Simulation summary

Formula	Space group	System	Method	Remark	Volume [Å³ per atom]	experimental value
Ru$_{3}$Nb	Pmm2	-	r2SCAN	-	14.5	-
Al$_{5}$Ir	Pmmm	-	PBEsol	-	15.0	-
Zn$_{3}$Si	Cmmm	-	r2SCAN+SOC	-	14.6	-
NbMo4Pt2Ru	P-4m2	-	r2SCAN+SOC	-	15.6	-
HfSeTe	P3m1	-	HSE06+D3(BJ)	-	25.9	-
RuB$_{2}$ (ruthenium diboride)	Pmmn	ε$_{biax}$ = -1% in the (100) plane	PBEsol	-	8.7	unstrained RuB2 (Pmmn): volume 8.97 Å³/atom (diffraction)
MnS2	R-3m	+2.4% biaxial strain in the (0001) plane	rVV10	-	20.4	unstrained MnS2 (Pa-3): volume 18.76 Å³/atom (diffraction)
ScTe (scandium monotelluride)	P6$_{3}$/mmc	-	LDA	-	23.5	volume 24.71 Å³/atom (293 K, diffraction)
LiSO$_{3}$F (lithium fluorosulfonate)	C2/m	-	rVV10	-	12.7	volume 13.50 Å³/atom (diffraction)
Au2Ag8InSb	C2/m	-	MACE-MPA-0 (machine-learned potential)	-	19.0	-
InKO$_{2}$	P6$_{3}$/mmc	ε$_{biax}$ = +2% in the (11$\bar{2}$0) plane	r2SCAN+D4	-	14.8	-
Ga2BiSb	P-4m2	-	mBEEF	doubtful: the cell isn't fully relaxed	30.5	-
Cu$_{2}$MgBaP$_{2}$	P$\bar{3}$m1	-	LDA	-	17.7	-
In2GaAlP4	#156	at p = 2 GPa	r2SCAN	-	22.5	-
LuNaPo$_{2}$	R$\bar{3}$m	-	r2SCAN	-	33.1	-
SnCoLi$_{2}$O$_{4}$	P2/m	-	r2SCAN	-	9.9	-
Ag$_{3}$CuNb$_{6}$	Amm2	-	r2SCAN	-	17.2	-
MgBeZn2S4	P3m1	-	PBEsol	-	18.7	-
IrAsTe	Pmn2$_{1}$	ε$_{biax}$ = -2% in the (100) plane	rSCAN	-	20.2	-
Cu3Ti-type SnCu$_{3}$	-	ε$_{biax}$ = -2.4% in the (010) plane	PBEsol	-	13.6	unstrained SnCu3 (Pmmn): volume 14.05 Å³/atom (diffraction)
ZnPb$_{3}$Se$_{3}$Te	R3m	-	PBEsol	-	26.8	-
ZrRb$_{2}$ClI$_{3}$Br$_{2}$	Cm	uniaxial strain ∥ [001]: +2%	PET-OMat-S (machine-learned potential)	-	42.4	-
Al$_{3}$GaN$_{3}$As	Cm	-	r2SCAN	-	13.3	-
Sc$_{2}$CuLiS$_{4}$	I$\bar{4}$2m	-	SevenNet-0 (machine-learned potential)	-	22.3	-
alpha-AgGaO2	R-3m	-	PBEsol	-	11.9	AgGaO2 (Pna21): volume 13.59 Å³/atom (293 K, diffraction)
Ga$_{3}$CdCa	F222	-	HISS	-	21.0	-
MoNb$_{5}$C$_{3}$N$_{3}$	P3m1	-	PET-OMAD-S (machine-learned potential)	-	10.5	-
MoAs (molybdenum monoarsenide)	P$\bar{6}$m2	-	PBEsol	-	15.9	-
SnNi$_{2}$Sb	P$\bar{6}$m2	ε$_{biax}$ = +1.2% in the (0001) plane	PBEsol	-	17.0	-
KBrCl$_{2}$	R$\bar{3}$m	-	PBEsol	-	27.8	-
GaCdAsS	R3m	ε$_{biax}$ = +2% in the (0001) plane	PBEsol	-	24.2	-
RhZnAl4	I41/amd	-	r2SCAN+rVV10	-	16.8	-